| Crystal | Symmetry | System | measured | Functional | Remark | Volume [Å³/atom] |
|---|---|---|---|---|---|---|
| La<sub>3</sub>ZnIn<sub>2</sub> intermetallic | P4/mmm, no. 123 | biaxial ε<sub>∥</sub> = +2.25%, (001) plane | - | r²SCAN+SOC | - | 30 |
| Ga2NP | R3m | -1.5% biaxial strain in the (0001) plane | - | HSE | - | 15 |
| Sc<sub>3</sub>Ni<sub>6</sub>ZnIn<sub>2</sub> intermetallic | Immm, no. 71 | - | - | HISS | - | 15 |
| aluminum germanide (AlGe) | Cm, no. 8 | - | - | HISS | - | 21 |
| In<sub>3</sub>Ga<sub>2</sub>P<sub>4</sub>Sb | R3m, no. 160 | biaxial ε<sub>∥</sub> = -0.8%, (0001) plane | - | GGA-PBEsol | - | 25 |
| Ga2B5As2Sb5 | R3m | - | - | MACE-MPA-0 (machine-learned potential) | doubtful: it relaxed to a cell whose proportions differ from the given one's by over 8% | 20 |
| rubidium bismuth selenide (RbBiSe<sub>2</sub>) | R-3m, no. 166 | - | - | WC | - | 31 |
| Ga2BAs3 | Imm2 | - | - | HISS | - | 19 |
| Sr<sub>2</sub>SbSnBi | P2<sub>1</sub>/m, no. 11 | - | - | GGA-PBEsol | - | 36 |
| Ga2AlBP4 | R3m | - | - | GGA-PBEsol | - | 18 |
| Zr5ScC3 | Cm | - | - | r²SCAN | - | 17 |
| MnAl<sub>2</sub>S<sub>2</sub>Se<sub>2</sub> | P1, no. 1 | - | - | BEEF-vdW | - | 24 |
| Sc<sub>2</sub>Pd<sub>2</sub>LiAu intermetallic | Amm2, no. 38 | - | - | HSE12s | - | 17 |
| CaInAsO | P63mc | - | - | GGA-PBEsol | - | 21 |
| Ti<sub>3</sub>TaNb<sub>2</sub>W<sub>3</sub>Al<sub>3</sub> | Imm2, no. 44 | - | - | GGA-PBEsol | - | 16 |
| barium calcium germanide (Ba<sub>2</sub>Ca<sub>3</sub>Ge) | R-3m, no. 166 | - | - | SCAN+rVV10 | - | 40 |
| Cd<sub>5</sub>HgSe<sub>4</sub>Te<sub>2</sub> | P3m1, no. 156 | - | - | GAM | - | 34 |
| Y<sub>3</sub>Zn<sub>2</sub> intermetallic | Cmmm, no. 65 | - | - | HSE | - | 26 |
| titanium gallium silicide (Ti<sub>6</sub>GaSi) | P-6m2, no. 187 | - | - | PET-OMat-S (machine-learned potential) | - | 16 |
| chromium disilicide (CrSi<sub>2</sub>) | Fddd, no. 70 | - | CrSi2 (P6422): volume = 12.02 Å³/atom (diffraction) | GGA-PBEsol | - | 12 |
| ScBr<sub>2</sub>I | C2/m, no. 12 | - | - | rVV10 | doubtful: it relaxed to a cell whose proportions differ from the given one's by over 8% | 31 |
| Pt<sub>2</sub>CuZn intermetallic | P4/mmm, no. 123 | - | - | TPSS | - | 14 |
| scandium gallium aluminum nitride (ScGaAl<sub>2</sub>N<sub>4</sub>) | R3m, no. 160 | - | - | DFT-LDA | - | 11 |
| FrAg3S2 | P-3m1 | - | - | LDA+SOC | - | 28 |